| crystal | space group | system | method | remark | result | experimental value |
|---|---|---|---|---|---|---|
| In₃GaSe₄ | Cm, No. 8 | - | revPBE+D3(BJ) | doubtful: it includes the strain energy of another functional's geometry | E_f -0.5 eV atom⁻¹ | - |
| SrMnO₃ | I4/mcm, No. 140 | - | GGA-PBE | - | maximum local spin moment 2.547 μB | SrMnO3 (cubic, Pm-3m): ordered moment = 2.6 μB (for Mn, 77 K) |
| ZrCuSiAs | P4/nmm, No. 129 | phosphorus substitutional on arsenic, 1-in-8 replacement | GGA-PBE | doubtful: it includes the strain energy of another functional's geometry | substitution energy -0.4 eV | - |
| PbSnSTe | R3m, No. 160 | neutral sulfur vacancy, supercell of 28 atoms | PBE0 | - | theoretical E_LUMO − E_HOMO 0.996 eV | - |
| C15b Laves phase MgCu₄Sn | - | neutral magnesium vacancy, 24-atom cell, μ_i = μ_i(pure element) | PET-OMat-S (machine-learned potential) | - | formation energy E_f 1.5 eV | - |
| PdNiGeSi | Pmc2₁, No. 26 | (010) facet, slab thickness = 5.9 Å | DFT-LDA | - | theoretical band gap 0.0 eV | - |
| Mn₂CoNi | P4/mmm, No. 123 | - | MEAM (force field) | doubtful: it relaxed to a cell whose proportions differ from the given one's by over 8%; without LO-TO splitting | top zone-centre optical mode 277 cm⁻¹ | - |
| NbWSi₄ | Cmmm, No. 65 | (100) facet, slab thickness = 9.1 Å | GGA-PBEsol | - | DOS near E_F (about ±0.2 eV) 0.562 states/eV per atom | - |
| In3AlN4 | Pm | neutral In vacancy (site 2 of 3), 32-atom cell, from the pure elements | PBE+D3(BJ) | doubtful: it includes the strain energy of another functional's geometry | formation energy E_f 6.1 eV | - |
| Sc₂InAlN₄ | P3m1, No. 156 | - | GGA-PBE | - | average electron effective mass 0.26 m₀ | - |
| TaNbO₄ | Pmmm, No. 47 | - | GGA-PBEsol | - | DOS near E_F (about ±0.4 eV) 0.434 states/eV per atom | - |
| MgZnO2 | P4/mmm | - | r²SCAN | - | length of lattice vector a 2.999 Å; unit-cell edge length c 4.235 Å; density ρ 5.305 g/cm³; mean NN distance 2.117 Å; minimum atomic pair distance r_min 2.117 Å | - |
| InAl₃N₃P | Cm, No. 8 | - | PBE+D3 | - | DOS near E_F (about ±0.4 eV) 0.088 states/eV per atom | - |
| W₂MoGe₂Si₄ | Fmm2, No. 42 | neutral silicon vacancy (next to 2 Ge, 3 Mo, 3 Si and 2 W), 27-atom cell, μ_i = μ_i(pure element) | DFT-LDA | doubtful: it includes the strain energy of another functional's geometry | formation energy E_f 2.9 eV | - |
| GeBi₂Te₄ | R3m, No. 160 | - | PET-OMAD-S (machine-learned potential) | doubtful: it includes the strain energy of another functional's geometry | E_f -0.2 eV atom⁻¹ | GeBi2Te4 (alloy, R-3m): formation enthalpy = -114 kJ/mol, or -0.1688 eV/atom (quantitative DTA) |
| GeSiCSn | P3m1 | (11-20) surface, 7.4 Å film | r²SCAN | - | E_vac − E_CBM 4.3 eV | - |
| NbWTi₂O₈ | Pm, No. 6 | neutral titanium vacancy (site 1 of 2), 24-atom cell, μ_i = μ_i(pure element) | r²SCAN | - | formation energy E_f 5.2 eV | - |
| Mo₂SeTe₃ | Pm, No. 6 | freestanding sheet, layer number N = 1 | PET-OMAD-S (machine-learned potential) | doubtful: it includes the strain energy of another functional's geometry | E_f -0.3 eV atom⁻¹ | - |
| WC-type NbN | - | - | GGA-PBE | - | DOS near E_F (about ±0.4 eV) 0.131 states/eV per atom; modulus of rigidity (Hill average) 213.1 GPa; VRH-averaged elastic modulus E 521.2 GPa; C11 565.5 GPa; C12 204.4 GPa; C13 131.9 GPa | NbN (hexagonal): Young's modulus = 480 GPa; NbN (phase not stated): shear modulus = 156 GPa (isotropic average) |
| MgZnGeSiN₄ | P1, No. 1 | - | DFT-LDA | doubtful: the cell isn't fully relaxed | volume per atom 11 Å³/atom | - |
| HfSnGe₃SiN₈ | Pm, No. 6 | - | GGA-PBE | - | Sn₂Ge₃SiN₈–Hf₂Ge₃SiN₈ mixing energy (Pm endmembers as reference) 2.188 meV atom⁻¹ | - |
| ZrTiSe₄ | P2/m, No. 10 | neutral zirconium antisite on the titanium site, supercell of 24 atoms | r²SCAN+D3(BJ) | - | DOS near E_F (about ±0.4 eV) 0.164 states/eV per atom | - |
| TaNb2WO8 | P-1 | - | PET-OMAD-S (machine-learned potential) | doubtful: the cell and its end members may not have kept one structure | Nb₃WO₈–Ta₃WO₈ mixing energy (C2/m endmembers as reference) -2.158 meV atom⁻¹ | - |
| Mg4SeTe3 | Cm | - | GGA-PBE | - | length of lattice vector a 16.63 Å; unit cell dimension b 4.521 Å; unit-cell edge length c 7.818 Å; density ρ 3.579 g/cm³; mean NN distance 2.711 Å; conventional-cell β 118.0 degrees | - |